First-principles data

When ThCs2Br6 (space group P-3m1, no. 164) is calculated with HSE06, the calculated energy band gap is 5.36 eV.
When chalcopyrite copper indium sulfide is calculated with N12-SX, the calculated energy band gap is 1.37 eV. Experimentally, CuInS2 (I-42d) has a band gap of 1.53 eV (chalcopyrite, single crystal, 300 K, spectroscopic ellipsometry).
When SnHfO3 (space group P21/m) (on the lattice of PbHfO3) is calculated with mBEEF, the calculated energy band gap is 2.38 eV.
When CaK2H3F (space group Immm, no. 71) (-0.5% biaxial strain in the (001) plane) is calculated with DD-r2SCANH, the calculated energy band gap is 6.41 eV.
We ran HSE06 on NiCoO2 (space group R-3m) (+3.6% biaxial strain in the (0001) plane) and found that its calculated energy band gap is 0.00 eV.
When Sr2ScO3Cl (space group P4/nmm) (+3% uniaxial strain along [110], other dimensions held) is calculated with r2SCANh, the calculated energy band gap is 5.32 eV.
We ran HSE12s on IrPtNi2Ge2 (space group P4mm) and found that its calculated energy band gap is 0.00 eV.
We ran PBEsol on W2Pd2TiHf (space group Imm2, no. 44) (+1.5% uniaxial strain along [010]) and found that its calculated energy band gap is 0.00 eV.
When 1T-TaSe2 (space group P-3m1) (-2% uniaxial strain along [1-100]) is calculated with HSE06+D3(BJ), the calculated energy band gap is 0.00 eV. Experiment gives unstrained TaSe2 (2H, P63/mmc) a band gap of 0 eV (a metal, no gap).
When Al2ZnAgY (space group I4mm, no. 107) (on the lattice of YCuZnAl2) is calculated with HSE06, the calculated energy band gap is 0.00 eV.
We ran PBEsol0 on rock-salt calcium telluride and found that its calculated energy band gap is 2.87 eV. In experiments on it, the optical gap is 4.1 eV.
We ran HISS on SnCd2Pb4Te7 (space group R3m, no. 160) and found that its calculated energy band gap is 0.43 eV.